DFT (PBEsol) run on Al3NiRu in I4mm, no. 107, neutral ruthenium antisite on the nickel site, supercell of 25 atoms finished: electronic DOS in a window of about ±0.4 eV centered on the Fermi energy = 0.311 states/eV per atom
rev-vdW-DF2 run on AlGaInN3 in P21, no. 4 finished: harmonic mean of the directional hole effective masses = 0.506 m0
PBEsol+D3(BJ) run on GaAlTeSe, nanosheet finished: calculated band-gap energy = 1.6 eV
DFT-LDA run on A15 AuNb3 finished: electronic DOS in a window of about ±0.4 eV centered on the Fermi energy = 1.178 states/eV per atom
WC run on PdCo5 in Cm, no. 8, neutral cobalt vacancy (site 4 of 5), palladium-rich, 36 atoms/cell (remark: doubtful: it includes the strain energy of another functional's geometry) finished: ΔEf = 2.3 eV
DFT (PBEsol) run on FeSc6Sb2 in P-62m, no. 189 finished: unit-cell parameter a = 7.564 Å, lattice constant c = 3.837 Å; vs lab value: a = 7.587, c = 3.937 Å (diffraction)
PBE+D3 run on β-MgCl2 in P-3m1 finished: mean atomic volume = 23 Å³ per atom; vs lab value: volume = 22.68 Å³/atom (diffraction)
rev-vdW-DF2 run on MoW2S3Se3 in Cm, no. 8, nanosheet, 1 monolayer finished: enthalpy of formation = -0.7 eV atom⁻¹
DFT-LDA run on TaNbWC3 in I4mm, (110) surface, 6.6 Å film finished: electronic DOS in a window of about ±0.2 eV centered on the Fermi energy = 0.481 states/eV per atom
HSEsol run on Al8P3As2Sb3 in P3m1, no. 156, neutral aluminum antisite on the phosphorus site (site 3 of 3), supercell of 48 atoms (remark: doubtful: the moment doesn't fit the electron count, so bands are partly filled on this k-mesh) finished: calculated largest energy gap near the Fermi level = 0.410 eV, calculated energy gap between occupied and unoccupied states = 0.000 eV, total magnetic moment per cell = 1 Bohr magnetons, largest single-site spin moment (m_max) = 0.111 Bohr magnetons
DFT (PBE) run on HfMoN2 in P-6m2 finished: electronic DOS in a window of about ±0.4 eV centered on the Fermi energy = 0.444 states/eV per atom
rev-vdW-DF2 run on TiCrCl6 in C2 finished: largest single-site spin moment (m_max) = 2.990 Bohr magnetons
r2SCAN meta-GGA run on S in Cmmm, no. 65 finished: electronic DOS in a window of about ±0.2 eV centered on the Fermi energy = 0.438 states/eV per atom, mean Fermi speed = 15.24 10⁵ m/s
r2SCAN meta-GGA run on NiPtMnFe3(110) in P4mm, no. 99, 5.4 Å thick film finished: work function Φ = 4.7 eV
r2SCAN meta-GGA run on Zn3Cd2S4Se in Cm finished: enthalpy of formation = -0.9 eV atom⁻¹
vdW-DF-C09 run on La2ScAlO6 in R-3 finished: conduction-band effective mass = 2.03 m0